Formula & Symmetry & Case & Theory & Average volume per atom [A^3/atom] & experiment \\
\hline
KTlH2F4 & I422 & - & GGA-PBEsol & 14 & - \\
AsISr$_{2}$ & R$\bar{3}$m, no. 166 & uniaxial [1$\bar{1}$00] strain of +1.5% & r²SCAN & 36 & - \\
As$_{2}$Ca$_{2}$HgZn & Cm, no. 8 & - & HSE & 25 & - \\
ordered Mg$_{0.125}$Zn$_{0.875}$S & P3m1, no. 156 & - & r²SCAN & 20 & - \\
TiNi2Sn & Fm-3m & - & GGA-PBEsol & 14 & volume = 14.11 Å³/atom (diffraction) \\
SbSBr (antimony sulfobromide) & P3m1, no. 156 & - & r2SCAN+rVV10 & 28 & SbSBr (Pnma): volume = 26.01 Å³/atom (diffraction) \\
As$_{3}$Ga$_{5}$N$_{2}$ & R3m, no. 160 & external pressure of 12 GPa & r²SCAN & 16 & - \\
Hg$_{2}$Mg$_{2}$Se$_{3}$Te & P3m1, no. 156 & (0001) in-plane biaxial strain of -1% & AM05 & 29 & - \\
AsGeLi & R$\bar{3}$m, no. 166 & - & rVV10 & 20 & - \\
CaSc$_{2}$Te$_{3}$ & P$\bar{3}$m1, no. 164 & - & DFT-LDA & 26 & - \\
Al$_{2}$GaY & P4/mmm, no. 123 & - & r²SCAN & 19 & - \\
CsRbHCl & R3m & +0.8% biaxial strain in the (0001) plane & GGA-PBEsol & 34 & - \\
TiNbCo2NiAl & C2/m & - & GGA-PBEsol & 13 & - \\
As4S5 & P21/m & at 4 GPa & HSE06+D3(BJ) & 21 & As4S5 (P21/m) at ambient pressure: volume = 25.17 Å³/atom (diffraction) \\
La2Pt2SbAs & C2/m & - & r2SCAN+SOC & 24 & - \\
As$_{2}$BaMg$_{2}$O$_{8}$ & R$\bar{3}$, no. 148 & - & SevenNet-l3i5 (machine-learned potential) & 14 & - \\